First-principles data

threefold vacancy beside Sn and Sr in HfO2 at Δμ(O) = −3 eV / our DFT code (r2SCAN, Freysoldt) / optical depth of the first trapped electron 3.15 eV / binding energy 2.80 eV
cubic potassium hexabromostannate [Fm3̄m] / r2SCAN+rVV10 / formation energy -1.35 eV atom⁻¹ [experimental value: K2SnBr6 (phase not stated): formation enthalpy = -1218 kJ/mol (298 K)]
LaB3O6 [P21/c] / r2SCAN meta-GGA / average volume per atom 9.1 Å3/atom [experimental value: LaB3O6 (C2/c): volume = 10.60 Å³/atom (diffraction)]
surface of H–Si–NH–Si(O)–OCH₃ dimers strained by −1% / VASP (PBE, half hole) / O 1s chemical shift 0.34 eV / Si 2p CLS (left atom) 0.87 eV
orthorhombic MoNiB [Cmcm] / r2SCAN meta-GGA / formation energy -0.34 eV atom⁻¹
GaAs at strain ε = +0.3% (Ge content 1×10¹³ cm⁻³) / VASP (r2SCAN) / EB 28.2 meV / rms radial extent 3.53 nm / carrier freeze-out temperature 36.0 K
SiC: 4H-SiC with 1 C and 1 N added, and 2 Si removed, structure 68ad84 / our DFT code (PBEsol) / E_rel (start = 0) -6.77 eV
delafossite CuScO2 [R-3m] / r2SCAN meta-GGA / ρ 4.59 g/cm3 / E_compound − E_competing phases 10 meV per atom / cohesive energy Ec 5.99 eV atom⁻¹